Within HSE, wurtzite BeO [P6<sub>3</sub>mc] (biaxial ε<sub>∥</sub> = +2.4%, (10-10) plane) is found to have a calculated smallest valence-to-conduction band gap at the same k-point of 8.981 eV. Experiment gives unstrained BeO (wurtzite, P63mc) a band gap of 10.6 eV.